Calculated properties

At the r²SCAN level, tetragonal Hf-Ga compound Hf3Ga2 [P4/mbm] (+1% isotropic strain within the (001) plane) shows a lattice constant a of 7.298 Å, a lattice constant c of 3.600 Å, a density of 11.69 g/cm³, a mean distance to the nearest neighbour of 2.694 Å, a shortest distance from Ga to its first shell of neighbours of 2.547 Å and a longest distance from Ga to its first shell of neighbours of 2.892 Å. In the lab, Ag3PS4 (Pmn21) shows a = 7.647, b = 6.858, c = 6.506 Å (diffraction, on the paper's own axes). According to r²SCAN, orthorhombic Ag3PS4 [Pmn21] has a lattice constant a of 7.615 Å, a lattice constant b of 6.935 Å, a lattice constant c of 6.455 Å, a density of 4.704 g/cm³, a mean distance to the nearest neighbour of 2.228 Å and a shortest distance from S to its first shell of neighbours of 2.042 Å.